At the r²SCAN+rVV10 level, AuSbSe (Pca21) shows an energy of formation of -0.14 eV/atom.
According to r²SCAN+rVV10, Y3BeGe2 (Pnma) (remark: the magnetic order is undecided) has a net moment of 0.17 μB/atom.
According to DFT-r2SCAN, Y5AsS4 (Immm) has a shear modulus of 52 GPa and a Young's modulus of 133 GPa.
According to an optimally tuned hybrid (PBE-based), Ba2Sn3O8 (C2/m) has a tuned share of exact exchange at short range of 25.3 % and a spread of the Wannier function that it's tuned on of 1.08 Å².
At the Boltzmann equation in r²SCAN+rVV10 level, AgIn2PS2 (I-4m2) shows a share of the lattice thermal conductivity that is tunnelling between modes in r2SCAN with dispersion forces at 300 K of 5.87 %, a ratio of the best direction's lattice thermal conductivity to the worst's at 300 K by the Boltzmann equation in r2SCAN of 3.27, a lattice thermal conductivity in its worst direction at 300 K by the Boltzmann equation in r2SCAN of 0.60 W/(m K), a mean width of the phonons, as a share of their frequency, in r2SCAN with dispersion forces at 300 K of 3.0 % and a mean lattice thermal conductivity at 300 K by the Boltzmann equation in r2SCAN of 1.51 W/(m K).
At the a calculation of effective masses (r²SCAN on HSE06's structure, without spin-orbit coupling) level, Ge shows a holes' distance to the next band at their edge of 0.00 eV.
At the DFT-r2SCAN level, NaSrHfTaO6 (Pc) shows a bulk modulus of 153 GPa.
At the DFT-r2SCAN level, the (20-23) surface plane of Ta3SiN2 (P63/mmc) (remark: perhaps lowered by a distortion) shows a surface energy of 1.40 J/m2.
At the DFT-r2SCAN level, Ag2MgGeO4 (I-4) shows a density of 5.70 g/cm³, an energy above competing phases of 42 meV/atom and a cohesive energy of 4.32 eV/atom.
According to r²SCAN+U, K2NaMnO4 (P21/m) has a volume of 16.1 Å³/atom.
At the DFT-r2SCAN level, Ta2Ga (I4/mcm) shows a bulk modulus of 204 GPa.
Experiment gives P (Cmce) a volume of 19.03 Å³/atom (293 K, diffraction). At the r²SCAN+rVV10 level, P (Pm-3m) shows a volume of 14.4 Å³/atom.
At the r²SCAN+rVV10 level, A15 V3Co shows a bulk modulus of 234 GPa.
According to HSE06, on the structure from r²SCAN+U, Rb2VO3 (Cmcm) has an electronic permittivity of 3.22.
At the DFT-r2SCAN level, PdIn2 (Fm-3m) shows a density of 8.54 g/cm³, an energy above competing phases of 9 meV/atom, a cohesive energy of 3.45 eV/atom and a states at Fermi level of 0.37 per eV per atom.
At the DFT-r2SCAN level, PtSi2 (Pnnm) shows a shear modulus of 79 GPa and a Young's modulus of 203 GPa.
According to Boltzmann equation in the hybrid HSE06, ScAsTe (Pnma) has a share of the lattice thermal conductivity that is tunnelling between modes at 300 K by the Boltzmann equation in HSE06 of 3.23 %, a ratio of the lattice thermal conductivity in HSE06 at 300 K in the best direction to that in the worst of 1.59, a lattice thermal conductivity in HSE06 at 300 K in the worst direction of 4.07 W/(m K), a mean width of the phonons, as a share of their frequency, in HSE06 at 300 K of 1.0 % and a mean lattice thermal conductivity at 300 K by the Boltzmann equation in HSE06 of 5.12 W/(m K).
According to DFT-r2SCAN, the (1 1 1) surface plane of CaGa4O7 (C2/c) has an ionization energy of 6.32 eV.
At the the bands' velocities (r²SCAN, with PBEsol's spin-orbit correction) level, AgI2 (C2/m) shows a plasma energy in r2SCAN of 3.30 eV.
At the DFT-r2SCAN level, the (100) surface of Sr3SiO5 (P4/ncc) shows an ionization energy of 3.57 eV.
According to DFT-r2SCAN, the (201) surface of LuNi4P2 (P42/mnm) (no spin) has a work function of 4.27 eV.
According to B3LYP, CuMg2GaS4 (Pmn21) has a computed band gap of 3.25 eV.
According to DFT-r2SCAN, Sc2SeS2 (Fddd) has an energy of formation of -2.12 eV/atom.
At the DFT-r2SCAN level, Cr2Te3 (P-31c) shows an energy of formation of -0.46 eV/atom.
At the Boltzmann equation in r²SCAN+rVV10 level, AgMgGaTe3 (Cm) shows a share of the lattice thermal conductivity that is tunnelling between modes at 300 K by the Boltzmann equation in r2SCAN of 3.11 %, a ratio of the best direction's lattice thermal conductivity to the worst's at 300 K by the Boltzmann equation in r2SCAN of 1.50, a lattice thermal conductivity in its worst direction at 300 K by the Boltzmann equation in r2SCAN of 1.68 W/(m K), a mean width of the phonons, as a share of their frequency, at 300 K by the Boltzmann equation in r2SCAN of 2.65 % and a mean lattice thermal conductivity at 300 K by the Boltzmann equation in r2SCAN of 1.98 W/(m K).
According to DFT-r2SCAN, CdSe (P63mc) has a volume of 28.8 Å³/atom.
According to DFT-r2SCAN, Cu3In2GaSe6 (C2) has a lattice thermal conductivity along a at 300 K by the Boltzmann equation in r2SCAN of 5.47 W/(m K), a lattice thermal conductivity along b at 300 K by the Boltzmann equation in r2SCAN of 5.83 W/(m K), a lattice thermal conductivity along c at 300 K by the Boltzmann equation in r2SCAN of 5.75 W/(m K), a free path beyond which half of the heat is carried at 300 K by the Boltzmann equation in r2SCAN of 232.6 nm, a mean lattice thermal conductivity with one isotope of each element at 300 K by the Boltzmann equation in r2SCAN of 5.71 W/(m K) and a share of the heat-carrying phonons' scattering that is by four-phonon collisions at 300 K by the Boltzmann equation in r2SCAN of 14.7 %.
According to r²SCAN, for one domain at 0 K, Ba2Lu2O5 (Ima2) has a size of the longitudinal piezoelectric coefficient d along c of 3.6 pC/N.
According to derived from AMSET without the carriers' screening of phonons (r²SCAN's bands fitted to HSE06's, with spin-orbit coupling), and from the phonons' Boltzmann equation (r²SCAN), Cd2PI (I-42d) has a peak figure of merit with electrons at 900 K for the lattice scaled from 300 K of 0.684.
At the r²SCAN+rVV10 level, Mg2GeSe4 (Pnma) shows a shear modulus of 26 GPa and a Young's modulus of 67 GPa.
At the DFT-r2SCAN level, ordered Mg0.25Cd0.75Se (P-43m) shows a lattice thermal conductivity along a at 300 K by the Boltzmann equation in r2SCAN of 5.31 W/(m K), a lattice thermal conductivity along b at 300 K by the Boltzmann equation in r2SCAN of 5.31 W/(m K), a lattice thermal conductivity along c at 300 K by the Boltzmann equation in r2SCAN of 5.31 W/(m K), a free path beyond which half of the heat is carried at 300 K by the Boltzmann equation in r2SCAN of 122.1 nm, a mean lattice thermal conductivity with one isotope of each element at 300 K by the Boltzmann equation in r2SCAN of 5.40 W/(m K) and a share of the heat-carrying phonons' scattering that is by four-phonon collisions at 300 K by the Boltzmann equation in r2SCAN of 24.0 %.
At the DFT-HSE06 level, Cd3Te2S (Cc) shows a computed band gap of 1.49 eV.